compound & symmetry & case & functional & remark & result & experimental value \\
\hline
MgZn7Se8 & Pm & - & PBEsol & - & hole effective mass (harmonic mean over directions) 0.279 m_0 & - \\
cesium lead bromide & Pm$\bar{3}$m, no. 221 & in the CsHgBr$_3$ lattice & r2SCAN & - & hole effective mass (harmonic mean over directions) 0.089 m_0 & unstrained CsPbBr3 (Pnma): hole mass = 0.24 m_e (single crystal, angle-resolved photoelectron spectroscopy) \\
GeSi$_2$O$_6$ & C222, no. 21 & - & PBEsol & doubtful & hole effective mass (harmonic mean over directions) 3.229 m_0 & - \\
γ-TaNO & - & -0.8% (001) biaxial strain & PBEsol & doubtful & hole effective mass (harmonic mean over directions) 0.995 m_0 & - \\
W2S3Se & - & sheet & PBEsol & - & hole effective mass (harmonic mean over directions) 0.427 m_0 & - \\
BaCaHf2O6 & P4/mmm & - & r2SCAN & doubtful & hole effective mass (harmonic mean over directions) 1.320 m_0 & - \\
AlB5P6 & Cm & - & PBE & doubtful: the gap is so narrow that the bands may be inverted & hole effective mass (harmonic mean over directions) 0.391 m_0 & - \\
lead zirconate & Amm2, no. 38 & under uniaxial strain of -1% in the [010] direction & PBE & - & hole effective mass (harmonic mean over directions) 0.629 m_0; energy relative to the unstrained structure 0.862 meV per atom; tension-positive uniaxial stress -1.715 GPa & - \\
BaPbZr$_2$O$_6$ & P4/mmm, no. 123 & under uniaxial strain of -4.5% in the [110] direction & revPBE & - & hole effective mass (harmonic mean over directions) 1.566 m_0; energy relative to the unstrained structure 20.48 meV per atom; tension-positive uniaxial stress -9.652 GPa & - \\
Ba$_2$ScTaO$_6$ & Pmm2, no. 25 & - & PBEsol & doubtful & hole effective mass (harmonic mean over directions) 1.672 m_0 & - \\
boron nitride & Fmm2, no. 42 & under uniaxial strain of -1.2% in the [100] direction & r2SCAN+rVV10 & - & hole effective mass (harmonic mean over directions) 0.920 m_0; energy relative to the unstrained structure 3.652 meV per atom; tension-positive uniaxial stress -10.84 GPa & - \\
Cs2S3 & Cmc21 & +1.8% shear strain between [010] and [001] & PBEsol & - & hole effective mass (harmonic mean over directions) 2.995 m_0; energy relative to the unstrained structure 0.218 meV per atom; shear stress component 0.119 GPa & - \\
Si$_2$GeN$_4$ & P2$_1$/m, no. 11 & under uniaxial strain of +2% in the [100] direction & PBEsol & - & hole effective mass (harmonic mean over directions) 1.150 m_0 & - \\
alpha-sodium disulfide & - & +2% (0001) biaxial strain & LDA & - & hole effective mass (harmonic mean over directions) 1.032 m_0 & - \\
cesium dihydrogen phosphate & P2$_1$/m, no. 11 & +3.38% shear deformation between [001] and [010] & LAK & doubtful & hole effective mass (harmonic mean over directions) 5.548 m_0 & - \\
Si2N2O & Cmc21 & - & LDA & - & hole effective mass (harmonic mean over directions) 2.174 m_0 & - \\